Simulation summary

Crystal  Space group  experimental value  Theory  Result
Mg4N2Te  Fd-3m, No. 227  -  r2SCAN+rVV10  bulk modulus K 84 GPa
NiFe2Si2O8  P21/c  -  r2SCAN+U  bulk modulus K 135 GPa
Si3N4  C2/m, No. 12  Si3N4 (cubic spinel, Fd-3m): band gap = 4.8 eV (powder, soft X-ray absorption and emission spectroscopy)  HSE06 hybrid DFT  calculated minimum vertical gap between the valence and conduction bands 4.62 eV
Bi2O2Te  I4/mmm, No. 139  -  r2SCAN+D4  net spin moment 0.00 μB/atom
AlSc22GdTe12S24  Pm, No. 6  -  r2SCAN+rVV10  crystallographic density Dx 3.85 g/cm3; signed distance to the hull of all other phases (positive above) 42 meV per atom; atomization energy per atom 5.30 eV atom⁻¹
LiGe2As3O12  R-3c, No. 167  -  r2SCAN+rVV10  bulk modulus K 115 GPa
Hf2Y2Ba3Si16N28  P3m1, No. 156  -  r2SCAN meta-GGA  bulk modulus K 199 GPa
TaGaO4  I4_1md, No. 109  -  r2SCAN meta-GGA  crystallographic density Dx 8.03 g/cm3; signed distance to the hull of all other phases (positive above) 40 meV per atom; atomization energy per atom 6.34 eV atom⁻¹
Hf2TiO6  P21/c  -  HSE06 hybrid DFT  calculated VBM–CBM gap 4.49 eV
AlLiNaCsO3  Ama2, No. 40  -  PBE0  enthalpy of formation -2.12 eV atom⁻¹
In7ZnPd6Rh2  Fd-3m, No. 227  -  r2SCAN+rVV10  V/N 16.6 Å3/atom
Al4In4NiMgF30  P-1, No. 2  -  r2SCAN+rVV10  G-modulus 40 GPa; Young's modulus E 92 GPa
ordered CsFeSn0.125Si1.875O6  P1, No. 1  -  r2SCAN+U  crystallographic density Dx 3.47 g/cm3; signed distance to the hull of all other phases (positive above) 21 meV per atom
BiTeI  P-3m1, No. 164  BiTeI (P3m1): density = 6.91 g/cm³ (experimental density)  rev-vdW-DF2  crystallographic density Dx 6.70 g/cm3; signed distance to the hull of all other phases (positive above) -28 meV per atom
KBa12Sr3Ir8Ta8O48  F-43m  -  DFT (PBEsol)  enthalpy of formation -2.47 eV atom⁻¹
(110)-oriented AlGaZnHf surface  Pmmm, No. 47  -  r2SCAN meta-GGA  surface energy per unit area 1.68 J/m2
K2SeS4  C2, No. 5  -  r2SCAN+rVV10  crystallographic density Dx 2.15 g/cm3; signed distance to the hull of all other phases (positive above) 67 meV per atom; atomization energy per atom 3.06 eV atom⁻¹
Zr5CeC4N2  P2_1/m, No. 11  -  DFT (PBEsol)  crystallographic density Dx 7.15 g/cm3; signed distance to the hull of all other phases (positive above) 24 meV per atom; density of states at the Fermi level 0.33 per eV per atom
Hf3GeSi5  Cmcm, No. 63  -  r2SCAN meta-GGA  enthalpy of formation -0.54 eV atom⁻¹
TmBa31O31N  C2/m, No. 12  -  r2SCAN0  enthalpy of formation -2.71 eV atom⁻¹
VCuLi2S4  I-42m, No. 121  -  r2SCAN meta-GGA  crystallographic density Dx 2.76 g/cm3; signed distance to the hull of all other phases (positive above) 53 meV per atom; atomization energy per atom 3.97 eV atom⁻¹
V3AsN  Cmcm, No. 63  -  r2SCAN meta-GGA  G-modulus 80 GPa; Young's modulus E 205 GPa
(0001)-oriented InTe3 surface  P-3m1, No. 164  -  r2SCAN+rVV10  valence band maximum below the vacuum level 4.67 eV
theophrastite (NiO2H2)  -  volume = 7.80 Å³/atom (293 K, diffraction)  r2SCAN+U+rVV10  V/N 7.6 Å3/atom